## Rb2ZnSnTe4 [I-42m]
DFT-PBEsol results
average electron effective mass: 0.30 m₀

## Al2Ga3InN6 [C222]
PET-OMAD-S+D3(BJ) (machine-learned potential) results
remark: without LO-TO splitting
highest Γ-point phonon frequency: 718 cm⁻¹

## AsCdCs2MgP [I2_12_12_1]
PET-MAD-S 1.6 (machine-learned potential) results
Voigt–Reuss–Hill shear modulus: 16.75 GPa
E_Hill: 39.94 GPa
ω_max(Γ) of the simulation cell: 275.3 cm⁻¹
alloy formation enthalpy from the P-4m2 parent compounds Cs2MgCdP2 and Cs2MgCdAs2: 1.168 meV per atom
Hill-averaged Poisson ratio: 0.192
longitudinal wave velocity of the polycrystalline aggregate: 3.074 km s⁻¹

## β-MnNi
PET-OMat-S (machine-learned potential) results
remark: without LO-TO splitting
highest Γ-point phonon frequency: 243 cm⁻¹

## Ag4AlInSc6 [I4/mmm], keeping the Sc6Cu4AlIn lattice
DFT-PBEsol results
density of states within about 0.4 eV of the Fermi energy: 0.820 states/eV per atom

## CdO4Sn3 [Amm2]
r2SCAN+D3(BJ) results
lowest ω_opt(Γ) (< 0 if imaginary): 74.75 cm⁻¹

## BaMg2P4Sr3 [Cm]
DFT-PBEsol results
theoretical band gap: 1.11 eV

## hexagonal molybdenum(IV) telluride, biaxial ε∥ = -3%, (0001) plane
rev-vdW-DF2 results
volume per atom: 24.2 A^3/atom
measured: unstrained MoTe2 (P63/mmc): volume = 24.96 Å³/atom (diffraction)

## Ca2I6Sr [P-6]
r2SCANh results
theoretical band gap: 3.92 eV

## GeIn2Te [I-42d], biaxial ε∥ = +1.6%, (001) plane
HISS results
volume per atom: 32.6 A^3/atom

## CuLuO2 [P6_3/mmc], biaxial ε∥ = -1%, (10-10) plane
DFT-r2SCAN results
lowest ω_opt(Γ) (< 0 if imaginary): 24.70 cm⁻¹
⟨ε∞⟩: 4.830
long-wavelength refractive index n∞ averaged over polarisation directions: 2.198

## Ba2SrMgS4 [Cmmm]
DFT-r2SCAN results
theoretical band gap: 2.67 eV

## Ag3In [P6_3/mmc]
MS-PBEl results
remark: doubtful: it includes the strain energy of another functional's geometry
heat of formation: -0.08 eV per atom

## ScAl3N4 [Amm2], +2% biaxial strain in the (010) plane
DFT-r2SCAN results
lattice constant a: 3.237 angstrom
b-axis length: 6.311 angstrom
c-axis lattice parameter: 9.193 angstrom
ρ_calc: 3.217 g/cm3
⟨dNN⟩: 1.926 angstrom
minimum first-shell distance around Sc: 2.045 angstrom

## Al3As6PSb4 [R3m]
optB86b-vdW results
remark: doubtful: it includes the strain energy of another functional's geometry
heat of formation: 0.00 eV per atom

## InMgY2 [Fm-3m], keeping the MgSc2In lattice
DFT-r2SCAN results
⟨dNN⟩: 3.074 angstrom
⟨d⟩ from the Y site to its 8 NNs: 3.074 angstrom